Within r²SCAN, monoclinic Hf₃N₆Y₂ in #12 is found to have a net moment of 0.00 μB per atom.
Within G₀W₀@r2SCAN, monoclinic SrCN₂ (strontium cyanamide) in #12 is found to have a calculated excess of the least direct gap over the band gap by G0W0, before the exciton of 0.64 eV.
Within HSE06, orthorhombic GdO₆ScW in #33 (remark: the magnetic order is undecided) is found to have a net moment of 0.00 μB per atom.
Ra4SnBi in P4/mmm was studied in r²SCAN, where its volume equals 53.9 Å³ per atom.
orthorhombic Ge₃N₄ (germanium nitride) in #31 was studied in r²SCAN, where its net moment equals 0.00 μB per atom.
orthorhombic Ce₂O₂Se (cerium oxyselenide) in #58 was studied in r²SCAN, where its energy of formation equals -3.31 eV per atom.
As measured, As (yellow) has a formation enthalpy of 14.6 kJ/mol (relative to gray arsenic). simple cubic arsenic was studied in rev-vdW-DF2, where its energy of formation equals 0.11 eV per atom.
Within HSE06, I-copper tungsten selenide is found to have a net moment of 0.00 μB per atom.
hexagonal Bi₅Ho₃Mg in #193 was studied in r2SCAN, from the optical spectrum, where its plasma energy of the free electrons equals 2.81 eV.
Within r2SCAN+rVV10, rhombohedral Sb₂Sn₂Sr in #166 is found to have a density of 5.88 g/cm³, an energy above competing phases of -7 meV/atom, a cohesive energy of 3.40 eV/atom and a states at Fermi level of 0.03 per eV per atom.
Na2WMoO6 in Fm-3m was studied in r²SCAN, where its density equals 6.03 g/cm³, its energy above competing phases equals 21 meV/atom, its cohesive energy equals 5.53 eV/atom and its states at Fermi level equals 0.22 per eV per atom.
hexagonal Cu₂K₂SSe in #187 was studied in HSE06, where its calculated band gap equals 1.37 eV.
tetragonal HfI in #129 was studied in r2SCAN+D4, where its highest plasma frequency of any direction equals 1.78 eV, its resistivity times mean free path equals 51.8 10⁻¹⁶ Ω m², its resistivity times mean free path, along the best axis equals 47.1 10⁻¹⁶ Ω m² and its resistivity times mean free path, along the worst axis equals 64.4 10⁻¹⁶ Ω m².
Within r²SCAN, Ba2MgIrO6 in Fm-3m is found to have a largest atomic moment of 1.10 μB, a magnetisation of 0.00 T and a lead of parallel spins over the best other order of -66 meV per magnetic atom.
Within HSE06, monoclinic Al₂Na₄NbO₁₀Ta in #6 is found to have a calculated least direct gap of 3.84 eV.
tetragonal FePd₄(231) in #87 was studied in r²SCAN, where its surface energy equals 1.71 J/m².
orthorhombic AgCs₃ in #63 (non-spin-polarized) was studied in r²SCAN, where its volume equals 85.7 Å³ per atom.
rhombohedral Bi₉Te in #160 was studied in r2SCAN+rVV10, from the optical spectrum, where its plasma energy of the free electrons equals 4.60 eV.
Within G₀W₀@r2SCAN, with spin-orbit coupling where it matters, at 300 K, hexagonal AlBiCdMgTe₂ in #186 is found to have a density-of-states mass of the holes by G0W0 of 0.33 mₑ.
Within r2SCAN+U, Cu4CoTa3O12 in R3 is found to have a net moment of 0.00 μB per atom.
monoclinic InMnO₆Rb₆ in #4 (temperature: 300) was studied in Boltzmann equation in r2SCAN+U (remark: without scattering by spins), where its mean lattice thermal conductivity in r2SCAN+U at 300 K equals 0.66 W/(m K), its lattice thermal conductivity in its worst direction at 300 K by the Boltzmann equation in r2SCAN+U equals 0.55 W/(m K) and its ratio of the best direction's lattice thermal conductivity to the worst's at 300 K by the Boltzmann equation in r2SCAN+U equals 1.52.
When C (diamond, Fd-3m) is measured, the formation enthalpy is 1.895 kJ/mol, or 0.01964 eV/atom (298 K, relative to graphite). cubic diamond (carbon) (non-spin-polarized) was studied in r²SCAN, where its energy of formation equals 0.11 eV per atom.
Within r2SCAN's bands fitted to HSE06's (without spin-orbit coupling), Mg4GeO6 in R-3m (temperature: 300, bands: hse06, carriers: electrons, doping: 19) is found to have a band gap of the bands used, in HSE06 of 5.22 eV.
Within r2SCAN+rVV10, the (0001) surface of nevskite (BiSe) in P-3m1 is found to have a work function of 4.90 eV.
In the lab, Pb0.5Sn0.5Te (alloy, cubic rocksalt, Fm-3m) shows a highest zone-centre phonon of 41.13 cm⁻¹ (300 K, inelastic neutron scattering). Within r2SCAN+rVV10, rhombohedral PbSnTe₂ in #166 (remark: without LO-TO splitting) is found to have a top optical phonon of 111 cm⁻¹.
orthorhombic Fe₂O₄Sr in #62 was studied in r²SCAN, where its net moment equals 0.00 μB per atom.
When InS (Pnnm) is measured, the band gap is 2.11 eV (orthorhombic, single crystal, 10 K, optical absorption). orthorhombic indium monosulfide was studied in HSE06+D3, where its calculated band gap equals 1.76 eV.
Within HSE06, cubic Ba₂CeGeO₆ in #225 (remark: with a line 84% as strong at 312 cm⁻¹) is found to have a strongest infrared line in HSE06 of 226 cm⁻¹.
YGe3 in Cmmm was studied in r²SCAN, where its shear modulus equals 57 GPa and its Young's modulus equals 139 GPa.
Within a learned potential, monoclinic HfMg₂N₆Zr₃ in #12 (pair: Mg Zr) is found to have a cost of the cheapest exchange of two atoms by a learned potential, in cells that it relaxed and DFT didn't of -0.51 eV and a height of the lowest other order in the smallest cells, or in any if it lies clearly below the crystal, by a learned potential, in cells that it relaxed and DFT didn't of -27 meV per atom.
Within r2SCAN+rVV10, orthorhombic Al₂BeSe₄ in #31 is found to have a net moment of 0.00 μB per atom.
Within r²SCAN, tetragonal As₁₂Ge₅SiZn₆ in #82 is found to have a net moment of 0.00 μB per atom.